zinc-blende ZnS (space group F-43m, No. 216), -2% (111) biaxial strain by WC (remark: without LO-TO splitting) => maximum zone-center phonon frequency (no LO-TO splitting) 303 cm-1; vs experiment: unstrained ZnS (F-43m): highest zone-centre phonon 276.9 cm⁻¹ (inelastic neutron scattering at room temperature)
SnSe₂ (tin(IV) selenide) (space group P4₂/nmc, No. 137), at the lattice parameters of ZrSe₂ by DFT-PBE => average DOS within approximately ±0.2 eV of the Fermi level 0.443 states/eV per atom
CsCl-type BeNi by MACE-MPA-0 (machine-learned potential) => cell volume per atom 9 A^3/atom
Mn₂CoNiP₂ (space group Pmn2₁, No. 31), +3% (001) biaxial strain by DFT-PBEsol => cell volume per atom 11 A^3/atom
Sr₂BiTaO₆ (space group R-3, No. 148) by DFT-r2SCAN => density 7.377 g/cm3, ⟨d_NN⟩ 2.131 angstrom, cell parameter a 6.014 angstrom, c lattice constant 14.25 angstrom, average nearest-neighbor distance at the 6-coordinate Sr site 2.649 angstrom
MgO (space group P42/mnm), on the lattice of ZnO by DFT (LDA) (remark: without LO-TO splitting) => maximum zone-center phonon frequency (no LO-TO splitting) 632 cm-1; vs experiment: unstrained MgO (rocksalt, Fm-3m): highest zone-centre phonon 396 cm⁻¹ (single crystal, 300 K, infrared spectroscopic ellipsometry)
LuScPCl (space group R3m, No. 160) by SevenNet-0 (machine-learned potential) => elastic modulus C44 30.85 GPa, Poisson's ratio ν_H in the Hill approximation 0.245, polycrystalline longitudinal sound velocity 3.418 km/s, aggregate shear-wave velocity V_S 1.987 km/s, Debye characteristic temperature from elastic data 242.8 K
GaAlBN₃ (space group P3m1, No. 156) by AM05 => cell volume per atom 9 A^3/atom
Sc₅In₂N₇ (space group C2/m, No. 12), 38% unlike-species pairs, C2/m ordering by PET-OMat-S (machine-learned potential) => Voigt–Reuss–Hill shear modulus 117.0 GPa, Young's modulus (Voigt–Reuss–Hill average) 288.7 GPa
Cd₆S₃SeTe₂ (space group P3m1, No. 156), +3% (11-20) biaxial strain by PBE+D3(BJ) => calculated band-gap energy 0.0 eV
Cu2AgSn (space group Fm-3m), +2.25% biaxial strain in the (001) plane, other dimensions held by DFT-r2SCAN => ⟨d_NN⟩ 2.771 angstrom, d_min(Ag–first shell) 2.771 angstrom, longest Ag bond length in the first coordination shell 2.771 angstrom
AlB₆N₇ (space group Fmm2, No. 42), at a pressure of 1 GPa by PBE+D3(BJ) => calculated minimum direct band gap 3.581 eV
Sn₃MoS₈ (space group P-6m2, No. 187) by PBE+D3(BJ) => lowest q = 0 optical phonon frequency ν_opt (minus sign if imaginary) -68.19 cm-1
NbWMo₂ (space group P2/m, No. 10), ε_biax = +2% in the (001) plane, all other strains zero by PET-OMat-S (machine-learned potential) => energy difference ΔE with respect to the unstrained lattice 21.24 meV/atom, average in-plane stress (tensile positive) 9.870 GPa
CuTlC₂O₆ (space group R-3, No. 148) by DFT-PBE => E_f -1.0 eV atom⁻¹
GeSiN₂O (space group Cm, No. 8) by PBE0 => calculated band-gap energy 5.8 eV